DFT results

| crystal | symmetry | system | theory | result | measured |
|---|---|---|---|---|---|
| LiLuOF2 | Pbcm, orthorhombic | - | PBEsol | formation energy per atom -3.47 eV per atom | - |
| Ba3HgHf4O12 | I4/mmm, tetragonal | - | HSE06 | calculated min. direct gap 3.66 eV; ρ_calc 8.92 g cm⁻³; E_compound − E_competing phases 60 meV/atom | - |
| Ti2Fe3P | P63/mmc | - | r2SCAN | max. atomic moment 2.26 Bohr magnetons; spontaneous magnetization 0.70 T; absolute DOS spin polarization at EF 6 %; lowest energy among non-FM spin configurations, referenced to FM -169 meV per magnetic atom | - |
| RbTiI3 | Pnma, orthorhombic | - | r2SCAN+rVV10 | ρ_calc 4.50 g cm⁻³; E_compound − E_competing phases -5 meV/atom; cohesive energy (E_coh) 3.26 eV per atom | - |
| Cs2Sc2Sn3O10 | C2/m, monoclinic | without spin polarization | r2SCAN | formation energy per atom -2.41 eV per atom | - |
| HgC2H6 | Pnnm, orthorhombic | - | r2SCAN+D4 | E_latt 46.3 kJ/mol | - |
| MnZn2 | Fd-3m, cubic | - | PBE | magnetic moment per atom 0.00 Bohr magnetons per atom | - |
| HfFeAs | Pnma | no spin | r2SCAN | volume per atom 14.7 Å^3/atom | - |
| Zr5Sn3C | P6_3/mcm, hexagonal | - | r2SCAN | volume per atom 20.2 Å^3/atom | volume = 19.82 Å³/atom (diffraction) |
| Te4O11F2 | C2/c, monoclinic | - | r2SCAN | modulus of rigidity (G) 54 GPa; elastic modulus 124 GPa | - |
| CaBiO2Br | P2_1/m, monoclinic | - | r2SCAN+rVV10 | magnetic moment per atom 0.00 Bohr magnetons per atom | - |
| ZnMnSe2 | Pmc2_1, orthorhombic | - | r2SCAN+rVV10 | formation energy per atom -0.86 eV per atom | - |
| Sr2MnSbO6 | I4/m, tetragonal | - | r2SCAN+U+rVV10 | ρ_calc 6.01 g cm⁻³; E_compound − E_competing phases -31 meV/atom | - |
| sodium carbonate (Na2CO3) | C2/m, monoclinic | - | PBE0 | magnetic moment per atom 0.00 Bohr magnetons per atom | - |
| TiFeCoGa | F-43m, cubic | - | r2SCAN | modulus of rigidity (G) 137 GPa; elastic modulus 339 GPa | - |
| Li4Pb2O3Cl2 | C2/m | - | HSE06 | formation energy per atom -1.55 eV per atom | - |